First-principles data

A15 V3Sb (Pm-3n) | GAM (remark: without LO-TO splitting) | highest-frequency Γ mode without LO–TO splitting 315 cm^-1
hexagonal MoP, under +3.6% shear between [11-20] and [0001] | PET-OMAD-S (machine-learned potential) (remark: without LO-TO splitting) | highest-frequency Γ mode without LO–TO splitting 433 cm^-1 [expt.: unstrained MoP (P-6m2): highest zone-centre phonon = 409 cm⁻¹ (single crystal, Raman at room temperature)]
WFr2OCl5 (I4mm), ε_biax = +3% in the (001) plane, all other strains zero | DFT (PBEsol) (remark: doubtful: the cell may not be fully relaxed; without LO-TO splitting) | highest-frequency Γ mode without LO–TO splitting 953 cm^-1
Zn3Cd3SeTe5 (P3m1), at 1.5 GPa | Stillinger-Weber (force field) (remark: without LO-TO splitting) | highest-frequency Γ mode without LO–TO splitting 296 cm^-1
Ru2LaGe2 (I4/mmm) | PET-OMAD-S (machine-learned potential) (remark: without LO-TO splitting) | highest-frequency Γ mode without LO–TO splitting 276 cm^-1
Nb2AlC (R3m) | HSE06 hybrid DFT (remark: without LO-TO splitting) | highest-frequency Γ mode without LO–TO splitting 661 cm^-1
PbGe8C (R3m) | r2SCAN meta-GGA (remark: doubtful: the cell may not be fully relaxed; without LO-TO splitting) | highest-frequency Γ mode without LO–TO splitting 613 cm^-1
VSb2 (I4/mcm), ε_biax = -3% in the (110) plane, all other strains zero | HSE06 hybrid DFT (remark: without LO-TO splitting) | highest-frequency Γ mode without LO–TO splitting 306 cm^-1
In4Hg4Sr3Ba (Pm), using the BaSr3Zn4In4 cell parameters | r2SCAN meta-GGA (remark: without LO-TO splitting) | highest-frequency Γ mode without LO–TO splitting 160 cm^-1
SrZrO3 (R3c) | DFT (PBEsol) (remark: without LO-TO splitting) | highest-frequency Γ mode without LO–TO splitting 791 cm^-1
SiGe9 (I-4m2), +0.8% uniaxial strain along [110] | GFN1-xTB (tight binding) (remark: without LO-TO splitting) | highest-frequency Γ mode without LO–TO splitting 308 cm^-1
RuLaBa2O6 (P-1), -0.5% biaxial strain parallel to (100) | r2SCAN meta-GGA (remark: not the ground state; without LO-TO splitting) | highest-frequency Γ mode without LO–TO splitting 744 cm^-1
Au3AgZn4 (R-3m) | r2SCAN meta-GGA (remark: without LO-TO splitting) | highest-frequency Γ mode without LO–TO splitting 159 cm^-1
ZnAu2GeTe4 (I-4), using the Ag2ZnGeTe4 cell parameters | PET-OMat-S (machine-learned potential) (remark: without LO-TO splitting) | highest-frequency Γ mode without LO–TO splitting 185 cm^-1
LiBiTi2O6 (P4mm) | DFT (PBEsol) (remark: without LO-TO splitting) | highest-frequency Γ mode without LO–TO splitting 794 cm^-1
Al3NiPt2 (R3m) | DFT (PBEsol) (remark: without LO-TO splitting) | highest-frequency Γ mode without LO–TO splitting 326 cm^-1
GaIn2Cd3P3Se3 (Cm), +0.8% biaxial strain parallel to (010) | r2SCAN meta-GGA (remark: without LO-TO splitting) | highest-frequency Γ mode without LO–TO splitting 342 cm^-1
GeSi3 (P2/m), -1% biaxial strain in the (010) plane | HSE06 hybrid DFT (remark: without LO-TO splitting) | highest-frequency Γ mode without LO–TO splitting 521 cm^-1 [expt.: Si0.75Ge0.25 (diamond-type random alloy, Fd-3m): highest zone-centre phonon = 502 cm⁻¹ (film, 300 K, Raman scattering)]
Mg2Cs2AsSb (P4mm) | r2SCAN meta-GGA (remark: without LO-TO splitting) | highest-frequency Γ mode without LO–TO splitting 271 cm^-1
D022 TaNi3 (I4/mmm) | PET-OMat-S (machine-learned potential) (remark: without LO-TO splitting) | highest-frequency Γ mode without LO–TO splitting 242 cm^-1
Zn3MgSTe3 (R3m) | PET-MAD-S 1.6 (machine-learned potential) (remark: without LO-TO splitting) | highest-frequency Γ mode without LO–TO splitting 324 cm^-1
Al3InSc2N6 (P-3m1) | DFT (PBEsol) (remark: without LO-TO splitting) | highest-frequency Γ mode without LO–TO splitting 734 cm^-1
4H-SiC (P63mc) | DFT (PBEsol) (remark: without LO-TO splitting) | highest-frequency Γ mode without LO–TO splitting 907 cm^-1 [expt.: SiC (3-layer polytype, F-43m): highest zone-centre phonon = 795 cm⁻¹ (Raman)]
MoW2Nb3 (P2/m), under uniaxial strain of +2.25% in the [001] direction | r2SCAN meta-GGA (remark: without LO-TO splitting) | highest-frequency Γ mode without LO–TO splitting 241 cm^-1
Hf2TaSn (Cmcm) | r2SCAN meta-GGA (remark: without LO-TO splitting) | highest-frequency Γ mode without LO–TO splitting 200 cm^-1
InGa4As4Bi (Imm2) | r2SCAN meta-GGA (remark: without LO-TO splitting) | highest-frequency Γ mode without LO–TO splitting 257 cm^-1
CuRb3I2 (Immm), +0.5% biaxial strain parallel to (001) | DFT (PBEsol) (remark: without LO-TO splitting) | highest-frequency Γ mode without LO–TO splitting 80 cm^-1
CrMoV2 (F-43m) | PET-OMat-S (machine-learned potential) (remark: without LO-TO splitting) | highest-frequency Γ mode without LO–TO splitting 300 cm^-1
AlHgSF (P3m1) | PET-MAD-S 1.6+D3(BJ) (machine-learned potential) (remark: without LO-TO splitting) | highest-frequency Γ mode without LO–TO splitting 838 cm^-1
monoclinic NbAlO4 (C2/m) | PET-OMAD-S (machine-learned potential) (remark: without LO-TO splitting) | highest-frequency Γ mode without LO–TO splitting 913 cm^-1
YPt2Cu (P4/mmm) | DFT (PBEsol) (remark: without LO-TO splitting) | highest-frequency Γ mode without LO–TO splitting 210 cm^-1
Na2HgCl2Br2 (C2) | r2SCAN meta-GGA (remark: without LO-TO splitting) | highest-frequency Γ mode without LO–TO splitting 217 cm^-1